DFT results

r2SCAN meta-GGA gives LaY(BO₃)₂ [P2₁/c, No. 14] a mean atomic volume of 12 Å³ per atom. r²SCAN+rVV10 predicts that pyrite-type CdS₂ [Pa3̄, No. 205] has a mean atomic volume of 21 Å³ per atom. r2SCAN meta-GGA predicts that NbGaSi [Fdd2, No. 43] has a mean atomic volume of 16 Å³ per atom. r²SCAN+rVV10 predicts that Ca2InS3 [P-3m1] has a mean atomic volume of 23 Å³ per atom. r2SCAN meta-GGA gives Sc₃MgB₈ [P6/mmm, No. 191] a mean atomic volume of 10 Å³ per atom. HSE06 hybrid DFT gives NaGaSi7P2 [P21/m] a mean atomic volume of 20 Å³ per atom. r2SCAN meta-GGA predicts that Sc₃MgO [Pm3̄m, No. 221] has a mean atomic volume of 18 Å³ per atom. r2SCAN meta-GGA gives Gd₃Y₁₃O₂₄ [P1, No. 1] a mean atomic volume of 15 Å³ per atom. r2SCAN meta-GGA gives BaTi₅N₆ [P4/nmm, No. 129] a mean atomic volume of 12 Å³ per atom. r2SCAN meta-GGA gives Ra2AuO4 [I4/mmm] a mean atomic volume of 17 Å³ per atom. r²SCAN+rVV10 gives α-MnTe [P63/mmc] a mean atomic volume of 24 Å³ per atom. When it is measured, the volume is 25.25 Å³/atom (diffraction). r2SCAN meta-GGA gives Ba₂CaMg₂PbSb₃ [P3̄m1, No. 164] a mean atomic volume of 35 Å³ per atom. HSE06+D3 predicts that calcium hydride (CaH₂) [Fm3̄m, No. 225] has a mean atomic volume of 13 Å³ per atom. Experimentally, CaH2 (Pnma) has a volume of 12.23 Å³/atom (293 K, diffraction). r2SCAN meta-GGA gives Be₂AlCN [R3m, No. 160] a mean atomic volume of 8 Å³ per atom. r2SCAN meta-GGA predicts that Mg₂MnCu₃Sb₂As [Imm2, No. 44] has a mean atomic volume of 19 Å³ per atom. r2SCAN meta-GGA gives lanthanum vanadate (LaVO₄) [I4₁/a, No. 88] a mean atomic volume of 13 Å³ per atom. Experiment gives LaVO4 (P21/c) a volume of 13.91 Å³/atom (diffraction). r2SCAN meta-GGA predicts that CuAl2-type dimanganese boride has a mean atomic volume of 9 Å³ per atom. Measurements on it find a volume of 9.29 Å³/atom (diffraction). r²SCAN+rVV10 gives Mg₃Se₂S [P6₃/mmc, No. 194] a mean atomic volume of 19 Å³ per atom. r2SCAN meta-GGA predicts that ThPt₁₅In₂Sn₂ [R3̄m, No. 166] has a mean atomic volume of 17 Å³ per atom. DFT (PBEsol) gives Rb₂Zn₂P₂Cl [I4/mmm, No. 139] a mean atomic volume of 24 Å³ per atom. r2SCAN meta-GGA gives Re₃CO [P3̄m1, No. 164] a mean atomic volume of 12 Å³ per atom. r2SCAN meta-GGA predicts that Zn5Ga3Al3 [R3m] has a mean atomic volume of 16 Å³ per atom. r2SCAN meta-GGA predicts that BaBe3O4 [P6322] has a mean atomic volume of 11 Å³ per atom. r2SCAN meta-GGA predicts that NaBiTeO₆ [P312, No. 149] has a mean atomic volume of 14 Å³ per atom. r²SCAN+U gives mullite-type SmMn₂O₅ a mean atomic volume of 11 Å³ per atom. r2SCAN meta-GGA gives CaAl₂C₂ [Pnma, No. 62] a mean atomic volume of 13 Å³ per atom. r²SCANh predicts that neodymium niobate (NdNbO₄) [P2/c, No. 13] has a mean atomic volume of 13 Å³ per atom. In experiments on NdNbO4 (C2/c), the volume is 13.14 Å³/atom (diffraction). r²SCAN+rVV10 predicts that Lu₄Pt₃N₄ [P4̄3m, No. 215] has a mean atomic volume of 15 Å³ per atom. r2SCAN meta-GGA gives Cs₂NaAs₃O₉ [P6₃/m, No. 176] a mean atomic volume of 18 Å³ per atom. r²SCAN+U predicts that Ba₂CuO₃ [C2/m, No. 12] has a mean atomic volume of 17 Å³ per atom. r2SCAN meta-GGA predicts that Fe₃Ga₂Te₃ [P3̄m1, No. 164] has a mean atomic volume of 23 Å³ per atom. HSEsol predicts that copper titanate (CuTiO₃) [P1̄, No. 2] has a mean atomic volume of 10 Å³ per atom.